First-principles data

At the MS1 level, UFe2P2 (P4/nmm, #129) shows a magnetic moment of 0.04 μB per atom.
At the PBEsol level, defect chalcopyrite manganese selenogallate (moments alternating up-down-up-down) shows a magnetic moment of 0.00 μB per atom.
According to r2SCAN, FePd4Mn4 (C2/m) (remark: not the ground state; doubtful: it relaxed to a cell whose proportions differ from the given one's by over 8%) has a magnetic moment of 2.38 μB per atom.
At the r2SCAN level, NaHoO2 (R-3m) shows a magnetic moment of 1.00 μB per atom.
According to LDA, CeMnFeGe2 (I-4m2) has a magnetic moment of 0.48 μB per atom.
At the HSE06 level, magnetite (ferrosoferric oxide) (shear strain of +3% between the [110] and [001] directions) shows a magnetic moment of 0.57 μB per atom. Experiment gives unstrained Fe3O4 (inverse spinel, Fd-3m) a saturation moment per atom of 0.57 μB (0 K, rounded value).
At the r2SCAN level, Fe7Sn (I4/mmm, #139) shows a magnetic moment of 2.21 μB per atom.
At the optB88-vdW level, manganese fluorotitanate (Fm-3m, #225) (-0.5% equibiaxial strain in (111)) shows a magnetic moment of 0.62 μB per atom.
According to PBEsol, WCrSi3C5 (P3m1, #156) has a magnetic moment of 0.14 μB per atom.
At the SOGGA11 level, MnFe3Co2Pd2 (Amm2, #38) (P = 15 GPa) (remark: doubtful) shows a magnetic moment of 0.99 μB per atom.
According to TM, SmCuO3 (Pm-3m) has a magnetic moment of 0.98 μB per atom.
According to HSE06, K2PbMnV2O8 (P-3m1, #164) (same cell size and shape as K2BaMnV2O8) has a magnetic moment of 0.36 μB per atom.
At the PBEsol level, MnNi2 (C2/m) (+2.25% uniaxial strain along [010]) shows a magnetic moment of 0.00 μB per atom.
At the r²SCAN+rVV10 level, MnZnCd2In3 (C2/m, #12) shows a magnetic moment of 0.53 μB per atom.
According to r2SCAN, Ti8CoPd3 (P4/mmm, #123) (+1% equibiaxial strain in (110)) has a magnetic moment of 0.05 μB per atom.
At the PBEsol level, Y2ScNi9 (R-3m) (at 3 GPa) shows a magnetic moment of 0.02 μB per atom.
At the r2SCAN level, Mn5Co6Cd (Cmmm, #65) shows a magnetic moment of 1.80 μB per atom.
According to LDA, Os3Ge (Pm-3m) has a magnetic moment of 0.00 μB per atom.
At the LAK level, Ga2CrTeO8 (Cmmm, #65) (+2.4% equibiaxial strain in (001)) shows a magnetic moment of 0.17 μB per atom.
At the r2SCAN level, Mg2MnWO6 (P21/c) (spins alternating (001) planes) shows a magnetic moment of 0.00 μB per atom.
According to LDA, Co3Cu (P-6m2) (+1.6% biaxial strain in the (0001) plane) has a magnetic moment of 1.14 μB per atom.
At the HSE06 level, UAsSe (P4/nmm) shows a magnetic moment of 0.92 μB per atom. Experiment gives UAsSe (P4/nmm) a saturation moment per atom of 0.43 μB (4.2 K, spontaneous moment from easy-axis magnetisation).
At the optPBE-vdW level, PtCo3Al (Imm2) (on the lattice of PtCu3Al) shows a magnetic moment of 0.94 μB per atom.
At the HSE06 level, WV2CrN4 (Cmmm, #65) shows a magnetic moment of 0.65 μB per atom.